According to rev-vdW-DF2, CuSnS2 (P4mm) has a density of states within about 0.2 eV of the Fermi level of 0.358 states/eV per atom and a mean Fermi velocity of 5.895 10⁵ m/s.
At the rigid-ion Morse (force field) level, MgZn2O3 (P3m1) ((0001)-plane biaxial strain: +3%) shows an energy relative to the unstrained cell of 7.497 meV/atom and a mean in-plane stress, positive in tension of 1.686 GPa.
According to HSE06@PBE, BaSrHf2O6 (Fm-3m) ((001)-plane biaxial strain: -3%) has a theoretical smallest direct gap of 5.401 eV.
According to PET-OMat-S (machine-learned potential), ZnSnSb2 (P-4m2) (remark: without LO-TO splitting) has a top optical phonon of 185 cm⁻¹.
According to PBEsol, Se3MoO12 (P4) has an energy of formation of -0.63 eV per atom.
At the PBE level, BaLi2 (P6/mmm) shows a density of 2.224 g/cm³, a mean distance to the nearest neighbour of 3.317 Å, a lattice constant a of 5.292 Å, a lattice constant c of 4.657 Å and a mean distance from the Li site to its 3 nearest neighbours of 3.055 Å.
According to PET-OMAD-S (machine-learned potential), Au2Pb (Fd-3m) ((001) plane strained biaxially by +1.6%, remaining dimensions unchanged) has an energy relative to the unstrained cell of 6.256 meV/atom and a mean in-plane stress, positive in tension of 2.889 GPa.
At the PBE level, Sc5InN6 (P2/m) (ε_[010] = -1%, uniaxial) shows a hole mass (harmonic mean over directions) of 0.409 m_e, an energy relative to the unstrained cell of 1.322 meV/atom and a uniaxial stress, positive in tension of -3.653 GPa.
According to GFN1-xTB (tight binding), HfSi5N8 (I-4) has a shear modulus (Hill average) of 66.24 GPa, a Young's modulus (Hill average) of 177.9 GPa, an elastic constant C11 of 252.6 GPa, an elastic constant C12 of 170.4 GPa and an elastic constant C13 of 152.8 GPa.
At the PBEsol level, cubic perovskite LaAlO3 ((110)-plane biaxial strain: -3%) shows an energy relative to the unstrained cell of 30.49 meV/atom and a mean in-plane stress, positive in tension of -15.68 GPa.
According to MACE-MPA-0 (machine-learned potential), SnGeSi2O8 (C2) has a volume of 16.8 Å³ per atom.
According to PBEsol0, Al7N2P3As2 (Cm) has a theoretical smallest direct gap of 2.286 eV.
At the r²SCAN level, hcp Os shows a density of states within about 0.2 eV of the Fermi level of 0.561 states/eV per atom and a mean Fermi velocity of 8.152 10⁵ m/s.
According to r²SCAN, Pt6TiSi2 (P-6) ((0001)-plane biaxial strain: -3%) has a volume of 14.8 Å³ per atom.
According to PBE, YGaAl4N6 (Cm) (lattice fixed to that of ScGaAl4N6) has a theoretical smallest direct gap of 3.346 eV.
According to PBEsol, HfMnCo (Imma) (remark: not the ground state) has a density of 12.16 g/cm³, a mean distance to the nearest neighbour of 2.505 Å, a lattice constant a of 4.647 Å, a lattice constant b of 4.941 Å, a lattice constant c of 6.956 Å and a mean distance from the Hf site to its 16 nearest neighbours of 2.868 Å.
According to LDA, YSc2In2N5 (Imm2) ((001) plane strained biaxially by +2%, remaining dimensions unchanged) (remark: without LO-TO splitting) has a top optical phonon of 583 cm⁻¹.
At the EAM (force field) level, hexagonal close-packed Ru ((11-20) plane strained biaxially by -3.6%, remaining dimensions unchanged) (remark: without LO-TO splitting) shows a top optical phonon of 286 cm⁻¹.
According to PBE, Hf2GeTiO8 (P-42m) has an energy of formation of -2.90 eV per atom.
At the PBE level, elpasolite (K2NaAlF6) ((111)-plane biaxial strain: +0.75%) shows an energy relative to the unstrained cell of 0.203 meV/atom and a mean in-plane stress, positive in tension of 0.659 GPa.
According to PBE, TaSbO5 (Pm) has a mean distance from the Sb site to its 6 nearest neighbours of 1.999 Å.
At the SevenNet-l3i5 (machine-learned potential) level, InAl3O6 (R-3) shows an energy of formation of -2.54 eV per atom.
According to PBEsol, alpha-cristobalite GaPO4 (ε_[010] = -0.8%, uniaxial) has a hole mass (harmonic mean over directions) of 3.633 m_e, an energy relative to the unstrained cell of 0.117 meV/atom and a uniaxial stress, positive in tension of -0.249 GPa.
According to PBE, In2GaAlO6 (P-6m2) (ε_[0001] = +2%, uniaxial) has a lattice constant a of 3.306 Å, a lattice constant c of 12.35 Å, a density of 6.001 g/cm³, a mean distance to the nearest neighbour of 1.996 Å, a shortest distance from In to its first shell of neighbours of 2.208 Å and a longest distance from In to its first shell of neighbours of 2.208 Å.
According to LDA, ordered AlP0.5As0.5 (Pmn21) (remark: without LO-TO splitting) has a top optical phonon of 435 cm⁻¹.
At the rev-vdW-DF2 level, ZrN (P63/mmc) (ε_[0001] = +1%, uniaxial) (remark: without LO-TO splitting) shows a top optical phonon of 616 cm⁻¹.
At the RPBE level, fcc Co shows a density of states within about 0.2 eV of the Fermi level of 1.209 states/eV per atom, a mean Fermi velocity of 3.655 10⁵ m/s, a spin polarisation near the Fermi level of -74.66 %, a shear modulus (Hill average) of 92.55 GPa, a Young's modulus (Hill average) of 238.7 GPa and an elastic constant C11 of 261.5 GPa. In experiments on it, the Young's modulus is 199.7 GPa (β (fcc), 298 K) and the C11 is 225 GPa (298 K). In experiments on Co (P63/mmc), the shear modulus is 76.532 GPa.
According to PBE, CuScCr2Se6 (R3) (lattice fixed to that of CuAlCr2Se6) has a net moment of 0.46 μB per atom.
At the PBEsol level, TaVO5 (I4mm) (remark: doubtful: the gap is so narrow that the bands may be crossed or inverted) shows a theoretical smallest direct gap of 0.119 eV.
According to PBE, GaBP2 (R3m) (-1.6% biaxial strain in the (0001) plane) has a lowest optical phonon at the zone centre (negative if imaginary) of 126.7 cm⁻¹.
At the PBEsol level, ordered Cd0.75Zn0.25S (P-43m) ((001)-plane biaxial strain: +1%) shows a density of 4.722 g/cm³, a mean distance to the nearest neighbour of 2.411 Å, a shortest distance from Zn to its first shell of neighbours of 2.345 Å, a longest distance from Zn to its first shell of neighbours of 2.345 Å and a strain normal to the (001) plane of -1.428 %.
According to PBEsol, La2PtTiO6 (P4/mmm) (P = 6 GPa) has a volume of 12.2 Å³ per atom.